Computed values

crystal & space group & system & method & remark & result & experimental value \\
\hline
Zn$_4$S$_3$Se & No. 156 & - & GW (G0W0 from PBE) & - & calculated smallest valence-to-conduction band gap at the same k-point 2.748 eV & - \\
YScInN$_3$ & No. 156 & shear strain of +1.5% between the [11-20] and [1-100] directions & r²SCAN & doubtful & effective mass of electrons 0.48 m_0 & - \\
BaSnS$_2$ & No. 166 & - & LDA & doubtful & harmonic average of the effective mass of holes over crystal directions 0.518 m_0 & - \\
Sb$_5$GaN$_4$As$_2$ & No. 157 & - & GGA-PBE & doubtful: it includes the strain energy of another functional's geometry & formation energy per atom 0.45 eV atom⁻¹ & - \\
MnFe$_2$CoNi$_8$ & No. 25 & uniaxially strained by +1.2% along [010] & GGA-PBE & - & maximum first-shell bond length around cobalt 2.564 angstrom; mean transverse normal strain -0.402 % & - \\
delafossite ScAgO$_2$ & - & - & optB88-vdW & - & second-order elastic constant C$_{33}$ 332.8 GPa; second-order elastic constant C$_{44}$ 8.16 GPa; Poisson's ratio (Voigt–Reuss–Hill average) 0.376 & - \\
BiSbSe3 & - & sheet, +1.2% biaxial strain in its plane & LDA & - & calculated band gap 0.58 eV & - \\
trigonal Te & P3221 & +0.5% uniaxial strain along [1-100] & PBE+D3(BJ) & - & V/N 32.2 Å³ per atom & unstrained Te (P3221): volume 33.77 Å³/atom (diffraction) \\
YScGaN3 & Imm2 & - & rSCAN & doubtful: it includes the strain energy of another functional's geometry & formation energy per atom -1.36 eV atom⁻¹ & - \\
CuBiSe$_2$ & No. 160 & - & PET-OMat-S (machine-learned potential) & - & lowest q = 0 optical phonon frequency ν$_{opt}$ (minus sign if imaginary) 20.02 cm⁻¹ & - \\
TaAl & No. 187 & - & WC & - & mean density of states in a window of roughly ±0.2 eV centred on E$_F$ 0.484 states/eV per atom; Fermi velocity averaged over the Fermi surface 5.954 10⁵ m/s; E − E(CuPt-type) -118.5 meV per atom & - \\
Hf$_3$ZrC$_3$As & No. 47 & - & GGA-PBE & - & formation energy per atom -0.79 eV atom⁻¹ & - \\
PbSnS$_2$ & No. 8 & -3% (010) biaxial strain & PET-MAD-S 1.6 (machine-learned potential) & - & V/N 25.0 Å³ per atom & - \\
Zn2TeSe & P3m1 & - & MACE-MPA-0 (machine-learned potential) & - & G$_{VRH}$ 21.52 GPa; VRH-averaged elastic modulus E 56.24 GPa; second-order elastic constant C$_{11}$ 78.63 GPa; second-order elastic constant C$_{12}$ 37.94 GPa; second-order elastic constant C$_{13}$ 27.13 GPa; second-order elastic constant C$_{33}$ 94.51 GPa & - \\
Ga2AlN3 & R3 & +2.4% biaxial strain in the (0001) plane & HSE06@PBE & - & calculated smallest valence-to-conduction band gap at the same k-point 3.301 eV & Ga2AlN3 (alloy, P63mc): band gap 4.09 eV (film, photoluminescence peak) \\
InTe & - & sheet & PBE+D3(BJ) & - & calculated band gap 1.66 eV & - \\
Sn2N & I41/amd & - & MACE-MPA-0 (machine-learned potential) & doubtful: it relaxed to a cell whose proportions differ from the given one's by over 8% & lowest q = 0 optical phonon frequency ν$_{opt}$ (minus sign if imaginary) -292.6 cm⁻¹ & - \\
Pb$_5$Ge$_{11}$ & No. 156 & - & r²SCAN & - & calculated band gap 0.00 eV & - \\
PtPdAu2 & P2/m & +0.5% uniaxial strain along [001] & GGA-PBE & - & V/N 16.6 Å³ per atom & - \\
NbW$_2$Ta & No. 10 & -2.4% (001) biaxial strain & r²SCAN & - & mean density of states in a window of roughly ±0.2 eV centred on E$_F$ 0.646 states/eV per atom; Fermi velocity averaged over the Fermi surface 6.167 10⁵ m/s; average in-plane stress (tensile positive) -7.006 GPa & - \\
WMoSeSTe$_2$ & No. 156 & - & PBEsol+SOC & - & calculated smallest valence-to-conduction band gap at the same k-point 0.586 eV & - \\
Fe$_2$Co$_3$PtNi$_2$ & No. 47 & -1% (001) biaxial strain & CHGNet 0.3.0 (machine-learned potential) & - & V/N 11.6 Å³ per atom & - \\
alpha-cristobalite SiO2 & P41212 & - & rigid-ion Morse (force field) & - & ΔE relative to I-4m2 -208.4 meV per atom & - \\
In$_2$CS & No. 156 & -1% (0001) biaxial strain & PBEsol+D3(BJ) & - & V/N 19.7 Å³ per atom & - \\
NbRh & No. 51 & - & r²SCAN & - & lattice constant a 4.578 angstrom; length of lattice vector b 2.811 angstrom; cell length c 4.888 angstrom; calculated density 10.34 g/cm^3; avg. NN distance r$_{NN}$ 2.741 angstrom; shortest Nb–neighbor distance in the first coordination shell 2.741 angstrom & a = 4.51, b = 2.813, c = 4.808 Å (diffraction, on the paper's own axes) \\
HfZrC$_2$ & No. 166 & -1% (0001) biaxial strain & GGA-PBEsol & - & V/N 12.3 Å³ per atom & - \\
InAl$_3$B$_2$N$_6$ & No. 8 & - & PET-MAD-S 1.6 (machine-learned potential) & - & V/N 11.7 Å³ per atom & - \\
ZnGeN$_2$ & No. 187 & - & PET-OMAD-S (machine-learned potential) & - & G$_{VRH}$ 61.86 GPa; VRH-averaged elastic modulus E 165.5 GPa; second-order elastic constant C$_{11}$ 228.2 GPa; second-order elastic constant C$_{12}$ 166.4 GPa; second-order elastic constant C$_{13}$ 118.2 GPa; second-order elastic constant C$_{33}$ 272.1 GPa & - \\
LaLuO$_2$S & No. 156 & (0001)-plane biaxial strain: +1.5%, cell clamped out of plane & GGA-PBE & - & strain energy 4.551 meV per atom; average in-plane stress (tensile positive) 2.306 GPa & - \\
BiI & No. 194 & - & LDA (VWN) & doubtful: it includes the strain energy of another functional's geometry & ΔE relative to C2/m 686.4 meV per atom & - \\
AuTe2I & Pmma & -3% biaxial strain in the (001) plane & GGA-PBE & - & V/N 31.6 Å³ per atom & unstrained AuTe2I (Pmma): volume 30.24 Å³/atom (diffraction) \\
Li$_6$TeO$_6$ & No. 148 & +2.4% (0001) biaxial strain & HSE06@PBE & - & calculated smallest valence-to-conduction band gap at the same k-point 4.991 eV & - \\